First-principles data

GGA-PBEsol run on TaNb2W3 [Pm] finished: theoretical E_gap = 0.00 eV
vdW-DF run on WN [P63mc] finished: average volume per atom = 12.2 Å^3/atom [measured: WN (P-6m2): volume 10.23 Å³/atom (diffraction)]
PET-MAD-S 1.6 (machine-learned potential) run on YTaC₂ [R-3m] finished: arithmetic mean of the Voigt and Reuss shear moduli = 141.6 GPa, polycrystalline Young's modulus (Hill) = 339.7 GPa, single-crystal elastic constant C11 = 359.0 GPa, single-crystal elastic constant C12 = 87.47 GPa, single-crystal elastic constant C13 = 107.3 GPa, single-crystal elastic constant C33 = 375.7 GPa
GGA-PBEsol run on alpha-strontium disilicide finished: lowest ω_opt(Γ) (< 0 if imaginary) = 62.39 cm^-1
GGA-PBE run on LiFeS₂O₈ [C2/m] finished: largest local magnetic moment (spin contribution) = 4.015 μ_B [measured: LiFeS2O8 (P21/c): ordered moment 4.33 μB (for Fe, 1.85 K, neutron powder diffraction)]
GGA-PBE run on greenockite (cadmium sulphide), (0001)-plane biaxial strain: -1.5% (remark: doubtful) finished: static relative permittivity = 9.9 [measured: unstrained CdS (wurtzite, P63mc): static permittivity 10 (300 K)]
GGA-PBE run on Ru2RhNiAl4 [R-3m] finished: average volume per atom = 13.1 Å^3/atom
MACE-MPA-0 (machine-learned potential) run on Nb₆PtAu [Pm-3], -2.4% (001) biaxial strain, out-of-plane dimension fixed finished: energy relative to the unstrained structure = 32.25 meV/atom, average in-plane normal stress (+ tensile, − compressive) = -13.60 GPa
revPBE run on CoPdPt2Ge2Si2 [I4mm] finished: average volume per atom = 15.0 Å^3/atom
rev-vdW-DF2+U run on AgPrH₂ [P-3m1], at a pressure of 1.5 GPa finished: average volume per atom = 19.1 Å^3/atom
r²SCAN run on Sr2WMoO6 [Fm-3m] (remark: doubtful) finished: spin polarisation in the vicinity of the Fermi level = -49.52 %
GGA-PBE run on Fe₂Co₃Ag₃ [P4mm], uniaxial [001] strain of +0.75% (remark: doubtful) finished: spin polarisation in the vicinity of the Fermi level = -51.33 %
GGA-PBEsol run on molybdenum iron boride [P4/mbm], uniaxial [100] strain of +1% finished: c-axis lattice parameter = 3.129 Å, calculated density = 8.722 g cm⁻³, ⟨dNN⟩ = 2.114 Å, shortest bond length from Mo to its first coordination sphere = 2.303 Å, longest Mo–neighbour distance in the first coordination sphere = 2.318 Å, strain averaged over the two transverse directions = -0.302 % [measured: unstrained Mo2FeB2 (P4/mbm): a = 5.807, c = 3.142 Å (diffraction); unstrained Mo2FeB2 (P4/mbm): density 8.441 g/cm³]
revPBE run on molybdenum monoarsenide [I4₁md], at the lattice parameters of NbAs finished: DOS near EF (about ±0.2 eV) = 0.747 states/eV per atom, average vF = 3.358 10⁵ m/s
r²SCAN run on Ti3VO8 [C2/m], -1.5% uniaxial strain along [010] finished: theoretical E_gap = 0.00 eV
WC run on silicon carbide [P-6m2] finished: DOS near EF (about ±0.2 eV) = 0.284 states/eV per atom, average vF = 10.96 10⁵ m/s, energy per atom referenced to the Pm structure = 427.4 meV/atom
LDA run on Li₂CdSiSe₄ [I-4], (001)-plane biaxial strain: -1.2% finished: CBM effective mass = 0.24 mₑ
LDA run on CdHgZr₂S₆ [R32], (0001)-plane biaxial strain: +1.6% finished: theoretical lowest direct band-gap energy E_dir = 0.913 eV
PBE+U run on NiTi₂P₂O₁₀ [P2₁/c] finished: net magnetic moment μ = 0.13 μB per atom
GGA-PBEsol run on ordered In₀.₅Ga₀.₅Se [I222] (remark: without LO-TO splitting) finished: highest-frequency Γ mode without LO–TO splitting = 250 cm^-1
GGA-PBE run on LaB6 [Pm-3m] finished: average volume per atom = 10.3 Å^3/atom [measured: volume 10.26 Å³/atom (diffraction)]
LAK run on ordered Sn₀.₇₅Si₀.₂₅C [P-43m], (001)-plane biaxial strain: -0.8% finished: hole conductivity effective mass (directional harmonic mean) = 0.500 mₑ, energy relative to the unstrained structure = 1.674 meV/atom, average in-plane normal stress (+ tensile, − compressive) = -2.256 GPa
Tersoff (force field) run on germanium [Ia-3], at a pressure of 4 GPa finished: average volume per atom = 20.0 Å^3/atom [measured: Ge (Fd-3m) at ambient pressure: volume 22.64 Å³/atom (298 K, diffraction)]
WC run on MgZnSeTe [Pmm2], (001)-plane biaxial strain: +1% finished: average volume per atom = 28.3 Å^3/atom